We ran r2SCAN+U+rVV10 on orthorhombic Cs2MoOCl5 (Cmcm) and found that its compression modulus is 19 GPa.
When trigonal SrSn8 (P-3m1) is calculated with r2SCAN+rVV10, the compression modulus is 42 GPa.
We ran r2SCAN meta-GGA on Ni2B (Fm-3m) and found that its compression modulus is 249 GPa. In experiments on Ni2B (I4/mcm), the bulk modulus is 236.8 GPa (powder, high-pressure X-ray diffraction).
When Sc2ZrSiP2S12 (P-1) is calculated with r2SCAN+rVV10, the compression modulus is 24 GPa.